Calculated properties

At the DFT (PBEsol) level, intermetallic Nb3Pd (space group Pm-3n) shows an E_form of -0.17 eV per atom.
At the r2SCAN meta-GGA level, intermetallic MgZrZn (space group P4/nmm) (+1.2% biaxial strain in the (001) plane) shows a DOS within ~0.2 eV of EF of 0.568 states/eV per atom, an energy relative to the unstrained structure of 2.017 meV/atom and a ⟨σ∥⟩ (tension positive) of 1.181 GPa.
At the DFT (PBEsol) level, intermetallic Ti4TaCu3 (space group P4/mmm) shows an E_form of -0.03 eV per atom.
According to CAM-B3LYP, cesium calcium tantalum oxide (CsCa2TaO5) (space group Immm) (on the lattice of RbCa2TaO5) has a calculated direct gap Eg,dir of 8.114 eV.
At the PET-OMat-S (machine-learned potential) level, rhodium platinum arsenide (RhPtAs) (space group F-43m) shows a longitudinal wave velocity of the polycrystalline aggregate of 4.094 km/s, a transverse elastic wave velocity in the polycrystal of 1.544 km/s and a Debye temperature from elastic constants of 204.6 K.
At the MACE-MPA-0 (machine-learned potential) level, FeRuRhGe (space group F-43m) shows a mean atomic volume of 13.8 Å3/atom.
According to PET-OMat-S (machine-learned potential), ZnLaScCd (space group F-43m) has a VRH shear modulus G of 15.40 GPa, an E_VRH of 42.02 GPa, a c11 of 62.37 GPa, a c12 of 46.11 GPa, a c44 of 23.59 GPa and a Hill-averaged Poisson ratio of 0.364.
At the vdW-DF2 level, hafnium gold sulfide (HfAu3S4) (space group P-43m) shows an E_form of -0.50 eV per atom.
At the DFT-LDA level, 4H hexagonal metallic silver (-2.4% uniaxial strain along [11-20]) shows a mean atomic volume of 16.0 Å3/atom. In the lab, unstrained Ag (P63/mmc) shows a volume of 18.04 Å³/atom (diffraction).
According to PET-OMAD-S (machine-learned potential), NaSbW2O8 (space group I-4) (remark: without LO-TO splitting) has a highest optical phonon frequency at Γ of 882 cm^-1.
At the DFT (PBEsol) level, ordered Mg0.75Zn0.25O (space group P-43m) shows an E_form of -2.38 eV per atom.
According to AM05, SnHgCuNaS4 (space group I-4) has an E_form of -0.43 eV per atom.
According to PET-OMAD-S (machine-learned potential), HgAgCuSiSeTe3 (space group P1) has a mean atomic volume of 27.5 Å3/atom.
At the HSE06 hybrid DFT level, SrBaS2O8 (space group R-3) (at 15 GPa) shows a cell parameter a of 4.943 Å, a length of lattice vector c of 20.63 Å, a mass density of 4.760 g/cm³, an average nearest-neighbor distance ⟨dNN⟩ of 1.644 Å, a shortest Ba–neighbor distance in the first coordination shell of 2.647 Å and a longest Ba–X distance (X = first-shell neighbor) of 2.858 Å.
At the r2SCAN meta-GGA level, SrAl2O4 (space group Pnma) (at 10 GPa) (remark: without LO-TO splitting) shows a highest optical phonon frequency at Γ of 807 cm^-1.
At the RPA@r2SCAN level, yttrium cobalt phosphide (YCoP2) (space group I-4m2) (remark: doubtful: it includes the strain energy of another functional's geometry) shows an E_form of -0.96 eV per atom.
At the HSE06 hybrid DFT level, rhombohedral CuLaO3 (-1.5% biaxial strain in the (10-10) plane, other dimensions held) shows a DOS within ~0.2 eV of EF of 0.102 states/eV per atom, an energy relative to the unstrained structure of -7.076 meV/atom and a ⟨σ∥⟩ (tension positive) of -8.504 GPa.
According to HSE06 hybrid DFT, calcium zinc telluride (CaZn3Te4) (space group P-4m2) has a calculated VBM–CBM gap of 2.13 eV.
At the DFT (PBEsol) level, barium strontium calcium sulfide (Ba2SrCaS4) (space group P2/m) (remark: doubtful) shows an electron effective mass of 0.42 m_0.
According to optPBE-vdW, In2AlP3 (space group Cm) has a calculated VBM–CBM gap of 0.00 eV.
According to optB88-vdW, osmium tetraoxide (space group I-42m) (at 6 GPa) has a lowest Γ-point phonon frequency excluding acoustic modes (imaginary reported as negative) of 185.0 cm^-1.
According to PET-MAD-S 1.6 (machine-learned potential), ordered Mg0.8Zn0.2O (space group C2/m) has a mean atomic volume of 9.4 Å3/atom.
According to LAK, yttrium telluride (Y5Te) (space group P4/mmm) (remark: doubtful: it includes the strain energy of another functional's geometry) has an E_form of -0.34 eV per atom.
According to Stillinger-Weber (force field), Cd5ZnSSe5 (space group R3) has a c44 of 30.64 GPa, a Hill-averaged Poisson ratio of 0.258, a longitudinal wave velocity of the polycrystalline aggregate of 4.260 km/s, a transverse elastic wave velocity in the polycrystal of 2.432 km/s and a Debye temperature from elastic constants of 270.5 K.